Computed values

With DFT-r2SCAN, we obtain for monoclinic La$_{2}$AsSe [C2/c] a V/N of 29 A^3/atom. Calculations on orthorhombic CoLaGe$_{2}$ [Cmcm] with DFT-PBEsol yield a formation enthalpy of -0.7 eV per atom. Calculations on Mg3SnGe5P6 [Cm] with DFT-HSE06 yield a density of states N(E) averaged over approximately E$_{F}$ ± 0.4 eV of 0.194 states/eV per atom. Calculations on tetragonal Zn$_{2}$V$_{3}$ [I4/mmm] (+1.5% strain along the [110] axis, no transverse cell relaxation) with DFT-r2SCAN yield a density of states N(E) averaged over approximately E$_{F}$ ± 0.2 eV of 0.657 states/eV per atom, a strain energy per atom of 1.809 meV per atom and a stress along the uniaxial loading direction (positive for tension) of 2.796 GPa. With r2SCAN+D3(BJ), we obtain for trigonal SnGa$_{2}$MgO$_{6}$ [P-3m1] a V/N of 12 A^3/atom. Calculations on zinc-blende CdSe [F-43m] with DFT-r2SCAN yield a V/N of 29 A^3/atom. Experimentally, CdSe (P63mc) has a volume of 28.05 Å³/atom (diffraction). Calculations on InGaAl5As7 [R3m] with PET-OMAD-S (machine-learned potential) yield a c$_{44}$ of 29.50 GPa, a ν (Hill average) of 0.276, a Vickers hardness H$_{V}$ from an empirical formula of 5.110 GPa, an aggregate compressional wave velocity V$_{P}$ of 5.077 km/s, a polycrystalline transverse sound velocity of 2.825 km/s and a Debye temperature from elastic wave velocities of 326.5 K. With DFT-PBEsol, we obtain for cubic CoRuZrHf [F-43m] a V/N of 16 A^3/atom. With vdW-DF-C09, we obtain for rhombohedral Al$_{3}$Ni$_{4}$La [R-3m] a density of states N(E) averaged over approximately E$_{F}$ ± 0.2 eV of 0.580 states/eV per atom. With PET-OMAD-S (machine-learned potential), we obtain for Ca2PdCuP2 [P-6m2] a softest optical mode frequency at q = 0 (negative if unstable) of 82.42 cm^-1. With r2SCAN-L, we obtain for trigonal Lu$_{2}$CN$_{2}$O$_{2}$ [P-3m1] an effective mass of electrons of 0.63 m_e. With DFT-PBEsol, we obtain for Li2PtIn [F-43m] a length of lattice vector a of 6.290 Å, a mass density of 8.643 g cm⁻³ and an average nearest-neighbor distance ⟨d$_{NN}$⟩ of 2.724 Å. Calculations on hexagonal Nb$_{3}$Zr$_{3}$Ge$_{2}$Si [P-62m] with DFT (LDA) yield a density of states N(E) averaged over approximately E$_{F}$ ± 0.2 eV of 0.701 states/eV per atom. With PBEsol+DMFT, we obtain for trigonal Bi$_{3}$CuAuCo [P-3m1] (-1.6% biaxial strain parallel to (11-20)) a calculated bandgap of 0.0 eV. Calculations on cubic PbCo$_{2}$Mn [Fm-3m] (-1.5% uniaxial strain parallel to [001]) with PBEsol+DMFT yield a largest paramagnetic-state d-shell local moment at long times of 3.578 μ_B and a largest equal-time local magnetic moment of any d shell of 3.721 μ_B. Calculations on BaLa2O4 [Cmcm] (+1.5% uniaxial strain along [100]) with DFT-r2SCAN yield a V/N of 18 A^3/atom. With HISS, we obtain for orthorhombic NiRuY$_{2}$Ge$_{4}$ [Amm2] a density of states N(E) averaged over approximately E$_{F}$ ± 0.2 eV of 0.324 states/eV per atom. With DFT-PBEsol, we obtain for tetragonal TaFePb$_{2}$O$_{6}$ [P4/mmm] (remark: not the ground state) a formation enthalpy of -1.8 eV per atom. With PBEsol+DMFT, we obtain for trigonal MnSe [P-3m1] (+1% biaxial strain parallel to (0001)) a largest paramagnetic-state d-shell local moment at long times of 4.765 μ_B and a largest equal-time local magnetic moment of any d shell of 4.789 μ_B. Calculations on trigonal Pt$_{2}$NbTaSe$_{6}$Te$_{2}$ [P3m1] with MS-PBEl (remark: doubtful: it includes the strain energy of another functional's geometry) yield a formation enthalpy of -0.4 eV per atom. Calculations on tetragonal Ni$_{2}$Pt$_{2}$Co$_{3}$Mn$_{3}$ [P4mm] with MACE-MPA-0 (machine-learned potential) yield a formation enthalpy of 0.0 eV per atom. Calculations on tetragonal WHf$_{4}$N$_{4}$ [I4/m] (+1.2% biaxial strain parallel to (100)) with DFT-r2SCAN yield a V/N of 12 A^3/atom. Calculations on tetragonal Zn$_{2}$GeO$_{4}$ [I-42d] (at 2.5 gigapascals) with DFT-r2SCAN yield a calculated minimum vertical band gap of 2.603 eV. When Zn2GeO4 (R-3) at ambient pressure is measured, the band gap is 4.68 eV. Calculations on tetragonal InAuZr [P4$_{2}$/mmc] with optB86b-vdW yield a density of states N(E) averaged over approximately E$_{F}$ ± 0.4 eV of 0.743 states/eV per atom. With DFT-PBEsol, we obtain for cubic Co$_{4}$MnTi [F-43m] a V/N of 12 A^3/atom. With DFT-PBEsol, we obtain for Bi-I (+0.75% uniaxial strain parallel to [11-20]) a V/N of 35 A^3/atom. Experiment gives unstrained Bi (R-3m) a volume of 34.99 Å³/atom (4 K, diffraction). Calculations on Co5Ni3Cu2 [Amm2] with DFT-r2SCAN yield a net magnetization of 1.1 Bohr magnetons per atom. Calculations on orthorhombic BiAu$_{3}$ [Pmmn] with DFT-r2SCAN yield a density of states N(E) averaged over approximately E$_{F}$ ± 0.2 eV of 0.394 states/eV per atom. With DFT-PBEsol, we obtain for orthorhombic In$_{4}$B$_{3}$P$_{7}$ [Imm2] a V/N of 18 A^3/atom. With DFT-PBEsol, we obtain for HT-TiPtGe [Pnma] a calculated bandgap of 0.0 eV. Calculations on trigonal Zn$_{2}$Mg$_{2}$S$_{3}$Se [P3m1] with PET-MAD-S 1.6 (machine-learned potential) yield a formation enthalpy of -1.3 eV per atom. With rev-vdW-DF2, we obtain for TlI-type SnS (+1.6% strain along the [010] axis, no transverse cell relaxation) a strong optical absorption onset E$_{onset}$ at 10 μm⁻¹ of 1.340 eV, an optical reflectance for 589 nm light of 53.83 %, a RI at 589 nm of 5.236, an imaginary part of the refractive index at 589 nm of 2.545, a RI at 193 nm of 0.939 and an imaginary part of the refractive index at 193 nm of 1.948. Measurements on unstrained SnS (orthorhombic) find a refractive index of 3.6 (single crystal, infrared, extrapolated to zero wavelength, excluding lattice and free-carrier parts, infrared reflection).